Task: estimate the DFT (PBE) result for 2H delafossite AgInO2.
Answer: density 6.892 g/cm³, average nearest-neighbor distance 2.127 Å, lattice parameter a 3.338 Å, lattice parameter c 12.72 Å and average distance from the In site to its 6 nearest neighbors 2.209 Å

Task: estimate the DFT-LDA result for tetragonal GaInY2As4 (#123).
Answer: D(E) averaged from about 0.2 eV below to about 0.2 eV above EF 0.458 states/eV per atom

Task: estimate the PET-OMAD-S+D3(BJ) (machine-learned potential) result for monoclinic W4SSe7 (#6) (+1% biaxial strain in the (001) plane).
Answer: atomic volume 18.8 Å^3/atom

Task: estimate the DFT-LDA result for rhombohedral CoNi3Si8 (#166) (-1% uniaxial strain along [100]).
Answer: atomic volume 12.6 Å^3/atom

In the lab, unstrained BP (F-43m) shows a volume of 11.77 Å³/atom (diffraction).
Q: What does rev-vdW-DF2 give for hexagonal BP (#187) (+2% biaxial strain in the (0001) plane)?
A: The atomic volume is 16.6 Å^3/atom.

Task: estimate the r2SCAN meta-GGA result for rhombohedral PbSi5N8 (#166) (+4.5% biaxial strain in the (0001) plane) (remark: without LO-TO splitting).
Answer: maximum zone-center phonon frequency (no LO-TO splitting) 802 1/cm

Task: estimate the DFT (PBEsol) result for monoclinic In2AlSb3 (#8).
Answer: atomic volume 32.7 Å^3/atom

Task: estimate the PBE+D3(BJ) result for WReS4 (Cm) (+3% biaxial strain in the (100) plane, other dimensions held) (remark: doubtful: the average over energy may be far from the value at the Fermi level itself, and can even change the other way).
Answer: D(E) averaged from about 0.2 eV below to about 0.2 eV above EF 0.511 states/eV per atom

In experiments on Si (Fd-3m), the band gap is 1.12 eV (adamantine, 300 K).
Task: estimate the DFT (PBE) result for diamond cubic Si (Fd-3m).
Answer: calculated bandgap energy 0.61 eV

Task: estimate the DFT (PBE) result for rhombohedral RuNi (#166) (+1.5% biaxial strain in the (0001) plane, other dimensions held).
Answer: calculated bandgap energy 0.00 eV

Q: What does r2SCAN meta-GGA give for hexagonal Ta5VN6 (#174) (+1% uniaxial strain along [1-100])?
A: The mean ε_trans is -0.251 %.

Task: estimate the PET-OMAD-S (machine-learned potential) result for orthorhombic ZrHf2TiS8 (#21) (+3% uniaxial strain along [001]).
Answer: E_strain 5.388 meV atom⁻¹ and uniaxial stress (tension positive) 2.675 GPa

Task: estimate the DFT (PBEsol) result for trigonal InAlN2 (#156) (-1.5% uniaxial strain along [0001]).
Answer: mean ε_trans 0.429 %

Q: What does PET-MAD-S 1.6+D3(BJ) (machine-learned potential) give for rhombohedral In2PSb (#160)?
A: The shear modulus (VRH average) is 23.74 GPa, the Hill Young's modulus EH is 62.09 GPa, the c11 is 88.60 GPa, the c12 is 36.80 GPa, the c13 is 32.92 GPa and the c33 is 102.2 GPa.

Task: estimate the MACE-MPA-0 (machine-learned potential) result for monoclinic InAlGa2Se6 (#8).
Answer: shear modulus (VRH average) 18.05 GPa, Hill Young's modulus EH 47.82 GPa, Poisson's ratio from the Hill-averaged bulk and shear moduli 0.325, polycrystalline longitudinal elastic wave velocity vl 3.692 km/s, transverse wave speed cT in a polycrystalline solid 1.882 km/s and elastic Debye temperature θD 215.9 K

Experimentally, unstrained V2O3 (R-3c) has a volume of 9.86 Å³/atom (diffraction).
Q: What does MACE-MPA-0 (machine-learned potential) give for corundum V2O3 (-2.4% uniaxial strain along [0001]) (remark: doubtful: it relaxed to a cell whose proportions differ from the given one's by over 8%)?
A: The atomic volume is 10.6 Å^3/atom.

Task: estimate the r2SCAN meta-GGA result for rhombohedral Al5P2As3 (#160).
Answer: formation energy from the elements -0.67 eV/atom

Q: What does DFT-LDA give for cubic TiMo (#221) (remark: doubtful: it includes the strain energy of another functional's geometry)?
A: The relative total energy (C2/m phase taken as zero) is -139.0 meV atom⁻¹.

Q: What does MACE-MPA-0 (machine-learned potential) give for orthorhombic MgAl3 (#65) (+3% biaxial strain in the (001) plane)?
A: The E_strain is 10.71 meV atom⁻¹ and the average in-plane stress (tensile positive) is 3.045 GPa.

Q: What does PET-MAD-S 1.6 (machine-learned potential) give for monoclinic Hf3NbC2N2 (#8) (-4.5% uniaxial strain along [001])?
A: The E_strain is 26.86 meV atom⁻¹ and the uniaxial stress (tension positive) is -16.12 GPa.

Q: What does DFT-LDA give for SnSiS2F2 (Pmn21)?
A: The calculated bandgap energy is 0.99 eV.

Q: What does LDA+U give for AuAlTi2O6 (Pmm2) (remark: doubtful)?
A: The CBM effective mass is 0.85 mₑ.

As measured, VN (Fm-3m) has a volume of 8.79 Å³/atom (diffraction).
Task: estimate the SevenNet-l3i5 (machine-learned potential) result for VN (P4/nmm).
Answer: atomic volume 8.7 Å^3/atom

In the lab, unstrained Fe3Sn (P63/mmc) shows a volume of 13.98 Å³/atom (diffraction).
Q: What does PET-OMat-S (machine-learned potential) give for D019 Fe3Sn (P63/mmc) (+1% biaxial strain in the (0001) plane)?
A: The atomic volume is 14.1 Å^3/atom.

Task: estimate the DFT (PBEsol) result for Sn2SbNbO6 (Pmm2) (on the lattice of Pb2SbNbO6).
Answer: average nearest-neighbor distance 2.036 Å and average distance from the Sn site to its 6 nearest neighbors 2.502 Å

Q: What does GFN1-xTB (tight binding) give for rhombohedral Sn2Si3Ge5 (#160) (-0.75% biaxial strain in the (11-20) plane)?
A: The atomic volume is 24.8 Å^3/atom.

Task: estimate the revTPSS result for Ti3PtSi4 (Pm).
Answer: D(E) averaged from about 0.2 eV below to about 0.2 eV above EF 0.616 states/eV per atom

Task: estimate the DFT-LDA result for orthorhombic MnFePtNi (#65).
Answer: magnetic moment 1.53 μB/atom

Q: What does r2SCAN meta-GGA give for monoclinic Tl2CO3 (#12) (+1.5% biaxial strain in the (010) plane) (remark: doubtful)?
A: The CBM effective mass is 0.53 mₑ.

Task: estimate the HSE03 result for tetragonal LiMnNbO4 (#95) (remark: not the ground state).
Answer: maximum atom-resolved spin moment 4.137 Bohr magnetons

Task: estimate the DFT (PBEsol) result for K2TaSbO6 (P4/mmm).
Answer: calculated bandgap energy 0.71 eV

Task: estimate the GFN1-xTB (tight binding) result for orthorhombic InGaP2 (#31) (+3% shear strain between [001] and [100]).
Answer: E_strain 1.814 meV atom⁻¹ and tangential stress 0.798 GPa